Zr$_2$HfCN$_2$ (I4/mmm, no. 139)
functional: DFT-PBEsol
formation energy per atom: -1.65 eV/atom

Sr (strontium) (Fm$\bar{3}$m, no. 225)
functional: DFT (LDA)
Hill-averaged shear modulus G$_H$: 6.89 GPa
Young's modulus (Voigt–Reuss–Hill average): 17.83 GPa
C$_{11}$: 17.31 GPa
C$_{12}$: 13.00 GPa
C$_{44}$: 14.21 GPa
Poisson's ratio (Hill): 0.294
measured: shear modulus = 6.2 GPa (α (fcc)), Young's modulus = 15.7 GPa (α (A1), 298 K), C11 = 14.7 GPa (single crystal, 298 K), C12 = 12.04 GPa (from measured phonon spectra), C44 = 9.9 GPa (from measured phonon spectra), Poisson's ratio = 0.28 (fcc, polycrystal)

ZnO (zinc(II) oxide), +1% biaxial strain parallel to (0001)
functional: DFT-PBE
computed E$_g$^dir: 0.812 eV
measured: unstrained ZnO (wurtzite, P63mc): band gap = 3.37 eV

MgZn2-type ScOs$_2$
functional: DFT-PBE
electronic density of states near the Fermi level (within about 0.4 eV): 0.888 states/eV per atom

C15 CaNi$_2$ (Fd$\bar{3}$m, no. 227)
functional: DFT-PBEsol
ρ: 5.916 g/cm³
average nearest-neighbor distance ⟨d$_{NN}$⟩: 2.644 angstrom
lattice parameter a: 7.071 angstrom
Ni-site bond length averaged over the 6 nearest neighbours: 2.500 angstrom
measured: a = 7.239 Å (MgCu2 type, X-ray diffraction)

Cu (copper), (001) biaxial strain, ε$_∥$ = +1.6%, ε$_⊥$ = 0
functional: DFT-PBE
computed band gap: 0.00 eV
measured: unstrained Cu (Fm-3m): band gap = 0 eV (a metal, no gap)

BaSi (Cmcm)
functional: DFT-PBEsol
lattice parameter a: 4.938 angstrom
cell length b: 11.94 angstrom
c: 4.074 angstrom
ρ: 4.573 g/cm³
average nearest-neighbor distance ⟨d$_{NN}$⟩: 2.907 angstrom
measured: a = 5.028, b = 11.929, c = 4.131 Å (diffraction, on the paper's own axes), density = 4.433 g/cm³ (X-ray)

NaYS2 (R-3m), at 2 GPa
functional: SCAN
V/N: 21.6 Å^3/atom
measured: NaYS2 (R-3m) at ambient pressure: volume = 22.49 Å³/atom (302 K, diffraction)